Simulation summary

tetragonal cesium sodium gold chloride Cs$_{2}$NaAuCl$_{6}$ [I4/mmm]; PBE+D3 (remark: doubtful); hole mass (harmonic mean over directions): 2.360 m_e
Pb6S5Se [P-6m2]; DFT (PBE); hole mass (harmonic mean over directions): 0.288 m_e
rhombohedral magnesium zinc oxide MgZn$_{5}$O$_{6}$ [R3], (0001)-plane biaxial strain: +2%, cell clamped out of plane; DFT (PBEsol); hole mass (harmonic mean over directions): 0.536 m_e; energy relative to the unstrained cell: 8.608 meV/atom; mean in-plane stress, positive in tension: 5.907 GPa
trigonal Al$_{4}$Se$_{3}$S [P3m1]; r2SCAN meta-GGA; hole mass (harmonic mean over directions): 0.494 m_e
SnSi2C3 [P3m1]; DFT (PBE); hole mass (harmonic mean over directions): 0.491 m_e; shear modulus (Hill average): 130.4 GPa; Young's modulus (Hill average): 312.9 GPa; elastic constant C11: 365.2 GPa; elastic constant C12: 83.26 GPa
tetragonal perovskite PbTiO$_{3}$, biaxial ε$_{∥}$ = +0.8%, (110) plane; DFT (PBEsol); hole mass (harmonic mean over directions): 0.492 m_e; energy relative to the unstrained cell: 0.903 meV/atom; mean in-plane stress, positive in tension: 1.488 GPa
monoclinic Ga$_{3}$AlP$_{3}$As [Cm], biaxial ε$_{∥}$ = -1.5%, (001) plane; DFT-LDA; hole mass (harmonic mean over directions): 0.213 m_e; energy relative to the unstrained cell: 4.693 meV/atom; mean in-plane stress, positive in tension: -2.511 GPa
orthorhombic gallium aluminum phosphide Ga$_{2}$AlP$_{3}$ [Imm2]; DFT (PBEsol); hole mass (harmonic mean over directions): 0.253 m_e
tetragonal zirconium titanium oxide ZrTi$_{3}$O$_{8}$ [P-4m2], at 12 GPa; GFN1-xTB (tight binding) (remark: doubtful); hole mass (harmonic mean over directions): 1.118 m_e
triclinic RbCdGeAs$_{2}$ [P-1], -3.6% axial strain along [100] at fixed cross-section; DFT (PBE) (remark: doubtful); hole mass (harmonic mean over directions): 0.784 m_e
Cd4SSe2Te [Pm]; DFT (PBE) (remark: doubtful: the gap is so narrow that the bands may be inverted); hole mass (harmonic mean over directions): 0.136 m_e
orthorhombic AlB$_{7}$N$_{8}$ [Pmm2], at 3 GPa; PBE+D3(BJ) (remark: doubtful); hole mass (harmonic mean over directions): 1.248 m_e
tetragonal zirconium titanium oxide ZrTiO$_{4}$ [I-4m2]; PBEsol+D3(BJ)-ATM; hole mass (harmonic mean over directions): 2.554 m_e
orthorhombic tungsten molybdenum sulfide W$_{3}$MoS$_{8}$ [Imm2], biaxial ε$_{∥}$ = -1%, (010) plane; DFT (PBE); hole mass (harmonic mean over directions): 0.685 m_e
trigonal magnesium zinc oxide MgZnO$_{2}$ [P3m1], (0001)-plane biaxial strain: +1%, cell clamped out of plane; DFT (PBE); hole mass (harmonic mean over directions): 0.836 m_e; energy relative to the unstrained cell: 2.105 meV/atom; mean in-plane stress, positive in tension: 2.787 GPa
monoclinic scandium gallium oxide ScGaO$_{3}$ [C2/c]; DFT-LDA; hole mass (harmonic mean over directions): 2.424 m_e
monoclinic copper lead oxide Cu$_{2}$PbO$_{2}$ [C2/c], applied [100]–[010] shear of +6.75%; DFT-LDA (remark: doubtful); hole mass (harmonic mean over directions): 0.828 m_e
trigonal gallium aluminum nitride GaAlN$_{2}$ [P3m1], biaxial ε$_{∥}$ = +0.75%, (11-20) plane; DFT (PBE); hole mass (harmonic mean over directions): 0.624 m_e; energy relative to the unstrained cell: 1.427 meV/atom; mean in-plane stress, positive in tension: 2.849 GPa
orthorhombic manganese sulfide MnS [Cmc2$_{1}$], uniaxial strain ε = +0.75% along [100]; DFT (PBEsol); hole mass (harmonic mean over directions): 1.123 m_e; largest spin moment on one atom: 3.783 μB; energy relative to the unstrained cell: 0.132 meV/atom; uniaxial stress, positive in tension: 0.430 GPa; vs lab value: unstrained MnS (Fm-3m): ordered moment 4.54 μB (powder, for Mn, 4.2 K, neutron diffraction)
tetragonal barium strontium titanium oxide BaSrTi$_{2}$O$_{6}$ [P4/mmm], (110)-plane biaxial strain: -3%, cell clamped out of plane; DFT (PBE); hole mass (harmonic mean over directions): 1.134 m_e; energy relative to the unstrained cell: 32.26 meV/atom; mean in-plane stress, positive in tension: -14.21 GPa
ZrSiC2 [P3m1]; DFT (PBE) (remark: doubtful); hole mass (harmonic mean over directions): 0.758 m_e
AlGa3O6 [R3], +1.6% biaxial strain in the (10-10) plane, other dimensions held; PBE+D3 (remark: doubtful); hole mass (harmonic mean over directions): 1.443 m_e
SnSiO4 [Cmmm], at 6 GPa; r2SCAN meta-GGA; hole mass (harmonic mean over directions): 1.340 m_e
rhombohedral KLiSbNbO$_{6}$ [R3]; DFT (PBE); hole mass (harmonic mean over directions): 2.253 m_e